- Ca4PdN2 (Cmcm): HSE12 theoretical maximum gap around the Fermi energy 0.739 eV, theoretical HOMO-LUMO gap 0.739 eV
- K2YSbS4 (P2/m): r2SCAN+D3(BJ) theoretical maximum gap around the Fermi energy 1.890 eV, theoretical HOMO-LUMO gap 1.890 eV
- clinopyroxene MnGeO3: hybrid DFT (HSE06) (remark: not the ground state) theoretical maximum gap around the Fermi energy 2.244 eV, theoretical HOMO-LUMO gap 2.244 eV, maximum local spin moment 4.420 μ_B; vs experiment: ordered moment 4.29 μB (for Mn, 4 K, neutron powder diffraction)
- CuCo2As2O8 (P-1), Sb substituting for As, 1 in 8: HSEsol (remark: doubtful) theoretical maximum gap around the Fermi energy 2.466 eV
- Ba3InSe4Br (Fmmm), S incorporated on the Se sublattice, 1/16 substitution: DFT-PBEsol theoretical maximum gap around the Fermi energy 2.142 eV, theoretical HOMO-LUMO gap 2.142 eV
- monoclinic BaCO3 (P2_1/m), B incorporated on the C sublattice, 1/8 substitution: DSH (remark: doubtful) theoretical maximum gap around the Fermi energy 5.345 eV
- β-TeO3, Pt incorporated on the Te sublattice, 1/8 substitution: mTASK theoretical maximum gap around the Fermi energy 1.246 eV, theoretical HOMO-LUMO gap 0.000 eV; vs experiment: undoped TeO3 (R-3c): optical gap 3.1 eV (at an unstated temperature, by diffuse reflectance)
- ZrTeS4, Br incorporated on the S sublattice (next to 2 Te and 1 Zr) in a sheet, 1/48 substitution: DFT (r2SCAN) (remark: doubtful: the cells may differ in a second way, such as a distortion that only some of them made, so their differences needn't come from the stated change) theoretical maximum gap around the Fermi energy 1.434 eV, theoretical HOMO-LUMO gap 0.000 eV
- GeBi2Te4 (R-3m), Y incorporated on the Bi sublattice, doped with 7.14% yttrium: rVV10 theoretical maximum gap around the Fermi energy 0.616 eV, theoretical HOMO-LUMO gap 0.616 eV; vs experiment: undoped GeBi2Te4 (R-3m): band gap 0.2 eV (0 K)
- K3NaZn2Sn2 (Pm): r2SCAN+D3(BJ)-ATM theoretical maximum gap around the Fermi energy 0.295 eV, theoretical HOMO-LUMO gap 0.295 eV
- Ba3Sc2WO9 (P-3m1), neutral H interstitial, 30 atoms per supercell: DFT (r2SCAN) theoretical maximum gap around the Fermi energy 2.913 eV, theoretical HOMO-LUMO gap 0.000 eV
- stannite Ag2CdGeSe4 (I-42m), Mg incorporated on the Ag sublattice, 1/8 substitution: hybrid DFT (HSE06) theoretical maximum gap around the Fermi energy 0.731 eV, theoretical HOMO-LUMO gap 0.000 eV
- RbK2H2F (I4/mmm): MN12-SX theoretical maximum gap around the Fermi energy 4.155 eV, theoretical HOMO-LUMO gap 4.155 eV
- In2Ga4Te3S3, Sb substituting for Te (next to 1 Ga and 2 In) in a sheet, 11.1% Sb: r2SCAN+D3(BJ) theoretical maximum gap around the Fermi energy 1.115 eV, theoretical HOMO-LUMO gap 0.000 eV
- Fr2AsCl5 (I4mm), Te incorporated on the Cl sublattice (site 2 of 2), 1/20 substitution: r2SCANh theoretical maximum gap around the Fermi energy 2.099 eV, theoretical HOMO-LUMO gap 1.448 eV, net spin magnetization integrated over the cell 1 μ_B, maximum local spin moment 0.507 μ_B
- chalcopyrite AgAlSe2 (I-42d), Pb substituting for Al, 1 in 10: BLYP theoretical maximum gap around the Fermi energy 0.749 eV, theoretical HOMO-LUMO gap 0.000 eV; vs experiment: undoped AgAlSe2 (I-42d): band gap 2.5 eV